Calculated properties

HSE06@PBE gives cubic ordered AlAs0.5P0.5 (No. 216) a calculated smallest direct gap of 2.086 eV.
PBE+D3(BJ) gives hexagonal NbW3S8 (No. 187) (under biaxial strain of +2.4% in the (0001) plane) a strain normal to the (0001) plane of -0.645 %.
DFT (PBE) predicts that zinc-blende AlAs (F-43m) has a static dielectric constant of 11.6. When it is measured, the static permittivity is 10.06 (300 K, derived from the measured refractive index).
DFT (PBE) predicts that orthorhombic ordered Ga0.75Al0.25As (No. 25) (under biaxial strain of +2% in the (100) plane) (remark: doubtful: the gap is so narrow that the bands may be inverted) has a hole mass (harmonic mean over directions) of 0.047 m_e.
DFT (PBE) predicts that tetragonal WTeCrMoSe12 (No. 75) has a density of states within about 0.4 eV of the Fermi level of 0.270 states/eV per atom.
r2SCAN meta-GGA gives InTiO3 (Pm-3m) (on the lattice of LaTiO3) a density of states within about 0.2 eV of the Fermi level of 0.277 states/eV per atom.
r2SCAN meta-GGA predicts that tetragonal Cu2CrSnS4 (No. 121) has a magnetic moment of 0.50 μB/atom.
HSE06 hybrid DFT predicts that rhombohedral ScB5N6 (No. 155) has a calculated smallest direct gap of 3.827 eV.
PET-OMat-S (machine-learned potential) gives hexagonal Hg2AsF (No. 187) (under biaxial strain of +1.5% in the (0001) plane, other dimensions fixed) an energy relative to the unstrained cell of 3.124 meV/atom and a mean in-plane stress, positive in tension of 1.366 GPa.
DFT (PBE) gives MnGa (P4/mmm) (on the lattice of TiGa) a mean distance to the nearest neighbour of 2.814 Å and a mean distance from the Mn site to its 12 nearest neighbours of 2.815 Å.
DFT (PBEsol) predicts that tetragonal AlVSe4 (No. 82) (under biaxial strain of -1.2% in the (001) plane) has an energy relative to the unstrained cell of 0.789 meV/atom and a mean in-plane stress, positive in tension of -0.348 GPa.
DFT (PBE) predicts that orthorhombic Fe4Zr4Ge7 (No. 69) has a formation energy of -0.56 eV/atom.